First-principles data

PbTiO3 (space group #11) / HSE06 / theoretical direct band gap 4.072 eV
TaNbAs4 (space group #8), +3% axial strain in the [001] direction / HISS+SOC (remark: doubtful: the gap is so narrow that the bands may be crossed or inverted) / theoretical direct band gap 0.295 eV
KInW2O8 (space group #164) / GW (G0W0@r2SCAN) / theoretical direct band gap 7.042 eV
WMoS3Se (space group P3m1), at 4 GPa / HSE06+D3(BJ) / theoretical direct band gap 1.592 eV
PbMgSSe (space group P63mc), at 1 GPa / RS-DDH / theoretical direct band gap 2.829 eV
BiSb3Se6 (space group #8) / B1WC / theoretical direct band gap 0.490 eV
B7N4P3 (space group #119), at p = 4.5 GPa / LDA / theoretical direct band gap 0.675 eV
Mg2ZnHgS4 (space group #111) / r2SCANh / theoretical direct band gap 2.766 eV
HfO2 (space group P42/nmc), +2% uniaxial strain along [110], other dimensions held / DD-r2SCANH+SOC / theoretical direct band gap 7.111 eV [expt.: unstrained HfO2 (phase not stated): smallest direct gap = 5.9 eV]
herzenbergite (SnS), -1.5% axial strain in the [010] direction / r2SCAN / theoretical direct band gap 1.497 eV [expt.: unstrained SnS (orthorhombic puckered-layer (Pmcn), Pnma): smallest direct gap = 1.28 eV (300 K, polarized reflection/transmission)]
monoclinic Ba2BiTaO6 / MGGAC / theoretical direct band gap 2.893 eV [expt.: Ba2BiTaO6 (R-3): band gap = 3.2 eV (film, 40 nm, optical absorption)]
GaAlN2 (space group R3m), +2.4% biaxial strain in the (0001) plane / DD-r2SCANH / theoretical direct band gap 4.191 eV
Ca5Sb2OTe (space group #123) / HSE06 / theoretical direct band gap 1.570 eV / harmonic average of the effective mass of holes over crystal directions 0.247 m_0 / Hill-averaged shear modulus G_H 31.02 GPa / polycrystalline Young's modulus (Hill) 76.50 GPa / C11 97.21 GPa / C12 25.01 GPa
CsK2InCl6 (space group R3), +1% biaxial strain in the (0001) plane / r2SCAN / theoretical direct band gap 4.529 eV
H2AlBr5 (space group #1) / HSE06+D3 / theoretical direct band gap 5.641 eV
MgCd2S2Te (space group P3m1), at 6 GPa / HSE06 / theoretical direct band gap 1.039 eV
Na4Be4AsP3 (space group I4mm) / HSE06 / theoretical direct band gap 2.250 eV
LaH2Br (space group #166) / r2SCAN+D3(BJ)-ATM / theoretical direct band gap 3.171 eV
K3TaSe3S (space group #8) / PBEsol / theoretical direct band gap 2.672 eV
PbZn4S3Se2 (space group #12) / HISS+SOC / theoretical direct band gap 1.457 eV
BeS (space group Fm-3m) / HISS / theoretical direct band gap 5.769 eV
Ca3STe2 (space group P-3m1), on the lattice of Sr3STe2 / HSE06 / theoretical direct band gap 2.791 eV
MgTe (space group #129) / LDA (remark: doubtful: it relaxed to a cell whose proportions differ from the given one's by over 8%) / theoretical direct band gap 1.401 eV [expt.: MgTe (zincblende, F-43m): band gap = 3.4 eV (direct, low temperature)]
SeS (space group #1) / r2SCAN+D3(BJ) (remark: doubtful: it relaxed to a cell whose proportions differ from the given one's by over 8%) / theoretical direct band gap 1.886 eV